{"compound": "Sr2Ni5Si3", "space_group": "No. 72", "method": "r2SCAN+rVV10", "ΔHf [eV/atom]": -0.38}
{"compound": "ZrCr2H4", "space_group": "No. 88", "method": "DFT-r2SCAN", "ΔHf [eV/atom]": -0.22}
{"compound": "TaNbO5", "space_group": "No. 9", "method": "r2SCAN+D4", "ΔHf [eV/atom]": -3.03}
{"compound": "NaAsS2", "space_group": "P21/c", "method": "r2SCAN+rVV10", "ΔHf [eV/atom]": -0.70}
{"compound": "CsSnSb", "space_group": "No. 62", "method": "r2SCAN+rVV10", "ΔHf [eV/atom]": -0.41}
{"compound": "Zr3Mo3As2P", "space_group": "P-62m", "method": "DFT-PBE", "ΔHf [eV/atom]": -0.87}
{"compound": "ordered Ta0.5Nb0.5B2", "space_group": "No. 71", "method": "DFT-r2SCAN", "ΔHf [eV/atom]": -0.72}
{"compound": "NaSbS2", "space_group": "R-3m", "method": "DFT-PBEsol", "ΔHf [eV/atom]": -0.68}
{"compound": "LiAl(CN2)2", "space_group": "No. 12", "method": "DFT-HSE06", "ΔHf [eV/atom]": -0.51}
{"compound": "ScS", "space_group": "P63/mmc", "method": "DFT-r2SCAN", "ΔHf [eV/atom]": -2.13, "experiment": "ScS (Fm-3m): formation enthalpy = -413 kJ/mol (powder, 298 K, mass-loss Knudsen effusion)"}
{"compound": "BiNbS2", "space_group": "No. 194", "method": "DFT-r2SCAN", "ΔHf [eV/atom]": -0.95}
{"compound": "LiGeTaO5", "space_group": "No. 9", "method": "DFT-r2SCAN", "ΔHf [eV/atom]": -2.52}
{"compound": "Ba3CaBr8", "space_group": "P-43m", "method": "r2SCAN+rVV10", "ΔHf [eV/atom]": -2.44}
{"compound": "Nb2Te6I", "space_group": "No. 14", "method": "r2SCAN+rVV10", "ΔHf [eV/atom]": -0.45}
{"compound": "Sc3CSb", "space_group": "No. 221", "method": "DFT-r2SCAN", "ΔHf [eV/atom]": -0.88}
{"compound": "HgVO3", "space_group": "No. 2", "method": "r2SCAN+D4", "ΔHf [eV/atom]": -1.92}
{"compound": "LaIrSi2", "space_group": "No. 63", "method": "DFT-r2SCAN", "ΔHf [eV/atom]": -1.01}
{"compound": "LiBiO2", "space_group": "No. 72", "method": "DFT-r2SCAN", "ΔHf [eV/atom]": -1.59}
{"compound": "KSbTe", "space_group": "No. 67", "method": "r2SCAN+rVV10", "ΔHf [eV/atom]": -0.46}
{"compound": "CsN3S3", "space_group": "No. 160", "method": "DFT-r2SCAN", "ΔHf [eV/atom]": 0.14}
{"compound": "LiN", "space_group": "No. 47", "method": "DFT-r2SCAN", "ΔHf [eV/atom]": -0.39}
{"compound": "Co3NiN", "space_group": "No. 221", "method": "DFT-r2SCAN", "ΔHf [eV/atom]": 0.08}
{"compound": "YPtH3", "space_group": "Pm-3m", "method": "DFT-PBEsol", "ΔHf [eV/atom]": -0.57}
{"compound": "Rb2NaTa3O9", "space_group": "No. 38", "system": "no spin", "method": "DFT-r2SCAN", "ΔHf [eV/atom]": -2.85}